Q: What does SevenNet-l3i5 (machine-learned potential) give for PdAu4Sn (space group C2/m)?
A: The heat of formation is -0.1 eV/atom.

Q: What does HSE06 give for TiLi (space group P4/nmm, No. 129)?
A: The calculated band-gap energy is 0.0 eV.

Q: What does TASK give for Mg3TeS2 (space group Cmc21) (remark: doubtful)?
A: The reciprocal of the direction-averaged inverse hole effective mass is 4.693 m0.

Q: What does r2SCAN give for MgInAlSe2S2 (space group C2)?
A: The average distance d_avg from Se to the 3 nearest atoms is 2.521 Å and the average distance d_avg from S to the 3 nearest atoms is 2.403 Å.

Q: What does B1WC give for ScAlN2 (space group P4/nmm, No. 129)?
A: The calculated band-gap energy is 1.3 eV.

Task: estimate the r²SCAN0 result for magnesium tin nitride (space group Cm, No. 8).
Answer: calculated band-gap energy 2.6 eV
In experiments on MgSnN2 (alloy, Fm-3m), the band gap is 2.3 eV.

Q: What does LDA give for magnesium scandium selenide (space group I-42m, No. 121) (in the unit cell of MgAl2Se4) (remark: without LO-TO splitting)?
A: The highest-frequency Γ mode without LO–TO splitting is 347 cm⁻¹.

Q: What does r2SCAN give for Sn6Si3Ge (space group R3m) (-1% uniaxial strain along [11-20])?
A: The lattice parameter a is 4.349 Å, the cell length c is 53.34 Å, the calculated density is 4.990 g/cm3, the ⟨d_NN⟩ is 2.587 Å, the minimum first-shell coordination distance d_min of Sn is 2.592 Å and the distance from Sn to its farthest first-shell neighbor is 2.844 Å.

Q: What does rVV10 give for elemental nitrogen (space group P42/mnm, No. 136) (pressure: 1 GPa)?
A: The frequency of the lowest Γ-point optical mode (negative values denote imaginary frequencies) is 62.63 cm⁻¹.

Task: estimate the PBEsol result for Hg4S2SeTe (space group Amm2, No. 38) (remark: without LO-TO splitting).
Answer: highest-frequency Γ mode without LO–TO splitting 249 cm⁻¹

Task: estimate the HSE06 result for VSnTaS6 (space group P3m1, No. 156).
Answer: magnetic moment 0.1 μB/atom

Task: estimate the CHGNet 0.3.0 (machine-learned potential) result for SiO2 (space group C2) (-0.75% uniaxial strain along [100]).
Answer: E_strain 0.154 meV/atom and uniaxial stress σ (positive in tension) -0.353 GPa

Q: What does PET-OMat-S (machine-learned potential) give for MnCoNiZn (space group F-43m, No. 216)?
A: The V/N is 12 A^3/atom.

Q: What does r2SCAN give for HfTi2B6 (space group P6/mmm, No. 191)?
A: The calculated density is 6.939 g/cm3, the ⟨d_NN⟩ is 1.962 Å, the lattice parameter a is 5.307 Å, the cell length c is 3.327 Å and the ⟨d⟩ from the Ti site to its 12 NNs is 2.421 Å.

Task: estimate the r2SCAN result for Ag4Ge2S2Te3Se (space group P1, No. 1).
Answer: G_VRH 13.00 GPa, VRH-averaged elastic modulus E 35.64 GPa, ν_VRH 0.371, isotropic aggregate V_P 3.350 km/s and transverse elastic wave velocity in the polycrystal 1.518 km/s

Q: What does PBEsol+U give for NaZn2GaO4 (space group I-42m, No. 121)?
A: The effective mass of electrons is 0.25 m0.

Q: What does HSE06 give for CuHg2GaTe3S (space group Cm, No. 8)?
A: The V/N is 29 A^3/atom.

Task: estimate the PBEsol0 result for LaScIn2O6 (space group R-3) (+1.6% uniaxial strain along [11-20], other dimensions held).
Answer: calculated band-gap energy 4.9 eV

Q: What does HSE06 give for Zn5Se4Te (space group R3m, No. 160)?
A: The lattice parameter a is 4.096 Å, the cell length c is 50.16 Å, the calculated density is 5.266 g/cm3 and the ⟨d_NN⟩ is 2.482 Å.

Q: What does LDA give for SrCa2O3 (space group P-3m1, No. 164) (pressure: 6 GPa) (remark: without LO-TO splitting)?
A: The highest-frequency Γ mode without LO–TO splitting is 534 cm⁻¹.

Q: What does PET-MAD-S 1.6 (machine-learned potential) give for SnSi11 (space group P3m1, No. 156)?
A: The c44 is 41.49 GPa, the ν_VRH is 0.247, the empirically predicted hardness H_V is 7.508 GPa, the isotropic aggregate V_P is 7.291 km/s, the transverse elastic wave velocity in the polycrystal is 4.227 km/s and the θ_D from the mean sound velocity is 504.1 K.

Q: What does HSE12s give for Nb4TeS (space group Imma, No. 74)?
A: The calculated band-gap energy is 0.0 eV.

Q: What does MACE-MPA-0 (machine-learned potential) give for Na2Ga2SSe3 (space group R3m, No. 160) (remark: doubtful: it includes the strain energy of another functional's geometry)?
A: The heat of formation is -0.1 eV/atom.

Task: estimate the r2SCAN result for Cd3Hg2Se5 (space group I-4m2, No. 119) (uniaxially strained by -2% along [100]).
Answer: cell length c 31.16 Å, calculated density 6.499 g/cm3, ⟨d_NN⟩ 2.656 Å, minimum first-shell coordination distance d_min of Hg 2.670 Å, distance from Hg to its farthest first-shell neighbor 2.673 Å and strain averaged over the two transverse directions 0.722 %